GaS (R-3m), -2% uniaxial strain along [11-20] by MACE-MPA-0+D3(BJ) (machine-learned potential) -> volume 21.7 Å3/atom [lab value: unstrained GaS (P63/mmc): volume 21.57 Å³/atom (diffraction)]
orthorhombic CuGeTe (Pmn2₁, no. 31) by HISS+SOC -> volume 21.3 Å3/atom
tetragonal AuAlTe₂ (I4̄2d, no. 122) by HSE -> volume 29.9 Å3/atom
tetragonal LiYS₂ (I4₁/amd, no. 141) by optB88-vdW -> volume 20.5 Å3/atom
Ti3MoSi2 (Fmm2), -1% uniaxial strain along [010] by DFT-LDA -> volume 14.3 Å3/atom
rhombohedral Cs₃NbSe₃Te (R3m, no. 160) by vdW-DF3-opt2 -> volume 39.8 Å3/atom
tetragonal ordered KCaP₀.₅As₀.₅ (P4mm, no. 99) by vdW-DF3-opt1 -> volume 30.9 Å3/atom
hexagonal ordered Ba₀.₅Ca₀.₅As (P6̄m2, no. 187), ε_[11̄00] = -2%, uniaxial by PET-OMat-S+D3(BJ) (machine-learned potential) -> volume 30.6 Å3/atom
alpha-dimagnesium tricarbide by MACE-MPA-0+D3(BJ) (machine-learned potential) -> volume 12.5 Å3/atom
trigonal Na₆O₂S (P3̄1m, no. 162) by r²SCAN -> volume 20.2 Å3/atom
tetragonal magnesium boronitride (P4/mmm, no. 123), ε_biax = +1% in the (001) plane by PET-OMat-S (machine-learned potential) -> volume 11.1 Å3/atom [lab value: unstrained Mg3BN3 (P63/mmc): volume 12.46 Å³/atom (diffraction)]
cubic Ir₂CuSn (Fm3̄m, no. 225) by r²SCAN -> volume 14.9 Å3/atom
ZnPtAs (F-43m) by SCAN -> volume 17.1 Å3/atom
zinc-blende CdS (F-43m) by GGA-PBEsol -> volume 24.8 Å3/atom [lab value: volume 24.81 Å³/atom (diffraction)]
orthorhombic copper ditelluride (Pnnm, no. 58) by HISS -> volume 25.2 Å3/atom
rhombohedral ordered In₀.₆Ga₀.₄As₀.₄Sb₀.₆ (R3m, no. 160) by SevenNet-0 (machine-learned potential) -> volume 31.1 Å3/atom
tetragonal Rh₃Pt₃Au₂Zn₄ (I4/mmm, no. 139) by r2SCAN+SOC -> volume 14.4 Å3/atom
Pd9Al2Cd (P-3m1) by DFT-LDA -> volume 14.4 Å3/atom
trigonal ordered Nb₀.₅Ta₀.₅Mo₂ (P3m1, no. 156) by PET-MAD-S 1.6 (machine-learned potential) -> volume 16.4 Å3/atom
Y2Si (R-3m) by r²SCAN -> volume 30.2 Å3/atom
monoclinic V₄CN₃ (P2/m, no. 10) by r2SCAN+SOC -> volume 8.6 Å3/atom
monoclinic PbBr₃ (C2/m, no. 12) by rev-vdW-DF2 -> volume 34.8 Å3/atom
tetragonal RhCu₂Ga (P4/mmm, no. 123), ε_[110] = +2%, uniaxial by DFT-LDA -> volume 12.3 Å3/atom
hexagonal Ti₃Ni₃GeSi₂ (P6̄2m, no. 189) by optB86b-vdW -> volume 13.3 Å3/atom